Simulation summary

Compound, Space group, Theory, Result, expt.
NaLiAl₃SbTe₄, Pm, r2SCAN+rVV10, density ρ 4.07 g cm⁻³; formation energy with respect to competing phases 18 meV atom⁻¹; cohesion energy 3.36 eV/atom, -
CuCd₂ZnS₄, I-42m, r2SCANh, computed electronic band gap 0.5 eV, -
bismuth triborate, C2, DD-RSH-CAM with spin-orbit coupling, computed electronic band gap 6.3 eV, band gap 4.55 eV (single crystal)
CaTbFeCoSi₄(211) surface, P2₁/m, DFT (r2SCAN), vacuum work function 4.0 eV, -
Zn₁₉Hf₂₀N₄₀(021) surface, Cm, DFT (r2SCAN), γ_surf 1.5 J/m2, -
BiAlO₃, P2₁/c, hybrid DFT (HSE06), computed electronic band gap 3.9 eV, -
Ag₂₃CdCAs₇S₃₂, P1, r2SCANh, density ρ 4.87 g cm⁻³, -
Ga₃SiCN₃, Pm, DFT (r2SCAN), donor level depth E_C − E_D (hydrogenic model) 37.8 meV; hydrogenic donor radius 18.9 Å; static dielectric constant for point-charge screening 10.1, -